Computed values

r2SCAN gives C15 LaMg₂ (space group Fd3̄m) a plasma energy of 3.4 eV, a root mean square Fermi speed of 0.42 ×10⁶ m/s, a states of both spins at Fermi level of 0.73 per eV per atom, an electron phonon coupling lambda of 0.55, a transport electron phonon coupling of 0.53 and a phonon energy below which half of the transport coupling lies of 7.3 meV.

PBEsol + spin-orbit coupling gives Sc₄Sb₃Se (space group Cmmm) a plasma energy of 3.6 eV, a root mean square Fermi speed of 0.61 ×10⁶ m/s, a coupling weighted logarithmic mean phonon energy of 18 meV, a coupling weighted root mean square phonon energy of 21 meV, a lambda times mean square phonon energy of 92 meV² and a phonon energy below which half of lambda lies of 21 meV.

r2SCAN gives ThPtGa (space group P6̄2m) a plasma energy of 2.9 eV, a root mean square Fermi speed of 0.41 ×10⁶ m/s, a coupling weighted logarithmic mean phonon energy of 9.3 meV, a coupling weighted root mean square phonon energy of 11 meV, a lambda times mean square phonon energy of 42 meV² and a phonon energy below which half of lambda lies of 9.9 meV.

r2SCAN gives MoCo₂B₄ (space group Immm) a plasma energy (a) of 3.8 eV, a plasma energy (b) of 4.6 eV and a plasma energy (c) of 3.3 eV.

r2SCAN gives Nb₄Co₄Si₇ (space group I4/mmm) a plasma energy (a) of 2.2 eV and a plasma energy (c) of 2.8 eV.

r2SCAN predicts that TaGa₂Al (space group I4̄m2) has a plasma energy of 2.2 eV, a root mean square Fermi speed of 0.41 ×10⁶ m/s, a coupling weighted logarithmic mean phonon energy of 20 meV, a coupling weighted root mean square phonon energy of 25 meV, a lambda times mean square phonon energy of 75 meV² and a phonon energy below which half of lambda lies of 21 meV.

r2SCAN predicts that Ti₆O (space group P3̄1m) has a plasma energy (a) of 2.2 eV and a plasma energy (c) of 3.2 eV.

PBEsol + spin-orbit coupling gives LaTe₂ (space group Pma2) a plasma energy of 4.5 eV, a root mean square Fermi speed of 1.08 ×10⁶ m/s, a states of both spins at Fermi level of 0.21 per eV per atom, an electron phonon coupling lambda of 0.59, a transport electron phonon coupling of 0.95 and a phonon energy below which half of the transport coupling lies of 6.8 meV.

r2SCAN gives ScPd5As (space group P4/mmm) a plasma energy of 3.1 eV, a root mean square Fermi speed of 0.51 ×10⁶ m/s, a states of both spins at Fermi level of 0.23 per eV per atom, an electron phonon coupling lambda of 0.17, a transport electron phonon coupling of 0.15 and a phonon energy below which half of the transport coupling lies of 15 meV.

PBEsol + spin-orbit coupling predicts that SrYSn6 (space group P4/mmm) has a plasma energy (a) of 5.8 eV and a plasma energy (c) of 5.9 eV.

r2SCAN predicts that Cu₆ZnGe (space group P6̄m2) has a plasma energy of 7.0 eV, a root mean square Fermi speed of 0.88 ×10⁶ m/s, a states of both spins at Fermi level of 0.29 per eV per atom, an electron phonon coupling lambda of 0.30, a transport electron phonon coupling of 0.30 and a phonon energy below which half of the transport coupling lies of 15 meV.

PBEsol + spin-orbit coupling gives HfGeSe (space group P4/nmm) a plasma energy (a) of 2.9 eV and a plasma energy (c) of 1.2 eV.

PBEsol + spin-orbit coupling gives TiP-type HfP a plasma energy (a) of 3.2 eV and a plasma energy (c) of 2.3 eV.

r2SCAN gives Y₂Sc₂O (space group P4/mmm) a plasma energy (a) of 3.2 eV and a plasma energy (c) of 3.7 eV.

r2SCAN gives A15 Nb3Pt (space group Pm-3n) a plasma energy of 2.8 eV, a root mean square Fermi speed of 0.18 ×10⁶ m/s, a coupling weighted logarithmic mean phonon energy of 13 meV, a coupling weighted root mean square phonon energy of 16 meV, a lambda times mean square phonon energy of 570 meV² and a phonon energy below which half of lambda lies of 12 meV.

r2SCAN predicts that Hf₃N (space group P6₃22) has a plasma energy of 2.1 eV, a root mean square Fermi speed of 0.36 ×10⁶ m/s, a states of both spins at Fermi level of 0.22 per eV per atom, an electron phonon coupling lambda of 0.23, a transport electron phonon coupling of 0.28 and a phonon energy below which half of the transport coupling lies of 12 meV.

r2SCAN predicts that LaRu₂As₂ (space group I4/mmm) has a plasma energy of 4.2 eV, a root mean square Fermi speed of 0.53 ×10⁶ m/s, a coupling weighted logarithmic mean phonon energy of 5.3 meV, a coupling weighted root mean square phonon energy of 10 meV, a lambda times mean square phonon energy of 150 meV² and a phonon energy below which half of lambda lies of 4.3 meV.

r2SCAN predicts that SmPd₂Ge₂ (space group I4/mmm) has a plasma energy (a) of 4.7 eV and a plasma energy (c) of 6.8 eV.

PBEsol + spin-orbit coupling predicts that Ca₂ZrIr₃ (space group P6₃/mmc) has a plasma energy of 2.6 eV, a root mean square Fermi speed of 0.24 ×10⁶ m/s, a states of both spins at Fermi level of 0.89 per eV per atom, an electron phonon coupling lambda of 1.34, a transport electron phonon coupling of 1.23 and a phonon energy below which half of the transport coupling lies of 8.2 meV.

r2SCAN predicts that Y₄Pd₃Cu (space group Pmm2) has a plasma energy of 4.1 eV, a root mean square Fermi speed of 0.47 ×10⁶ m/s, a states of both spins at Fermi level of 0.66 per eV per atom, an electron phonon coupling lambda of 0.31, a transport electron phonon coupling of 0.32 and a phonon energy below which half of the transport coupling lies of 13 meV.

r2SCAN predicts that Ca₂Zn₆Ge₃ (space group P6̄2m) has a plasma energy of 3.1 eV, a root mean square Fermi speed of 0.60 ×10⁶ m/s, a states of both spins at Fermi level of 0.19 per eV per atom, an electron phonon coupling lambda of 0.44, a transport electron phonon coupling of 0.48 and a phonon energy below which half of the transport coupling lies of 10 meV.

r2SCAN predicts that CsCl-type FeSi has a plasma energy of 2.2 eV, a root mean square Fermi speed of 0.60 ×10⁶ m/s, a coupling weighted logarithmic mean phonon energy of 17 meV, a coupling weighted root mean square phonon energy of 25 meV, a lambda times mean square phonon energy of 35 meV² and a phonon energy below which half of lambda lies of 16 meV.

r2SCAN predicts that Y2PS (space group R-3m) has a plasma energy (a) of 5.3 eV and a plasma energy (c) of 4.9 eV.

r2SCAN predicts that ScZrN (space group P6̄m2) has a plasma energy (a) of 2.5 eV and a plasma energy (c) of 1.4 eV.

r2SCAN gives Ni₂HfSb (space group P6₃/mmc) a plasma energy (a) of 3.9 eV and a plasma energy (c) of 2.0 eV.

Measurements on PtTe2 (P-3m1) find a plasma energy of 3.43 eV (in the basal plane, 10 K, Drude-Lorentz fit to infrared conductivity) and a plasma energy of 3.43 eV (in the basal plane, at 10 K, from infrared reflectivity, on a single crystal). PBEsol + spin-orbit coupling predicts that moncheite (PtTe₂) has a plasma energy (a) of 4.7 eV and a plasma energy (c) of 4.2 eV.

r2SCAN predicts that YCu4Al8 (space group I4/mmm) has a plasma energy (a) of 4.5 eV and a plasma energy (c) of 4.6 eV.

r2SCAN predicts that Ca3Pd (space group Pnma) has a plasma energy (a) of 2.8 eV, a plasma energy (b) of 2.4 eV and a plasma energy (c) of 2.9 eV.

r2SCAN predicts that LaPdAg₂ (space group Cmcm) has a plasma energy of 3.7 eV, a root mean square Fermi speed of 0.53 ×10⁶ m/s, a coupling weighted logarithmic mean phonon energy of 8.2 meV, a coupling weighted root mean square phonon energy of 10 meV, a lambda times mean square phonon energy of 31 meV² and a phonon energy below which half of lambda lies of 9.2 meV.

r2SCAN gives YPtSn (space group P-62m) a plasma energy (a) of 2.2 eV and a plasma energy (c) of 4.0 eV.

r2SCAN predicts that SmPdSb₂ (space group P4/nmm) has a plasma energy of 4.3 eV, a root mean square Fermi speed of 0.54 ×10⁶ m/s, a coupling weighted logarithmic mean phonon energy of 8.6 meV, a coupling weighted root mean square phonon energy of 11 meV, a lambda times mean square phonon energy of 93 meV² and a phonon energy below which half of lambda lies of 8.5 meV.

r2SCAN gives Sc₃Rh₄In (space group R3̄m) a plasma energy of 2.1 eV, a root mean square Fermi speed of 0.39 ×10⁶ m/s, a coupling weighted logarithmic mean phonon energy of 17 meV, a coupling weighted root mean square phonon energy of 21 meV, a lambda times mean square phonon energy of 32 meV² and a phonon energy below which half of lambda lies of 19 meV.